crystal  space group  system  method  average volume per atom [A^3/atom]  expt.
Ge2Sc2Te5  P3m1, no. 156  -  rev-vdW-DF2  28.6  -
VZr2CN2  Immm  -  GGA-PBEsol  11.1  -
rock-salt AgCl  Fm-3m  -1.6% uniaxial strain along [001]  GFN1-xTB (tight binding)  21.6  unstrained AgCl (Fm-3m): volume = 21.33 Å³/atom (diffraction)
zinc-blende CdTe  F-43m  -1.2% uniaxial strain along [111]  r2SCAN meta-GGA  35.1  unstrained CdTe (F-43m): volume = 34.01 Å³/atom (diffraction)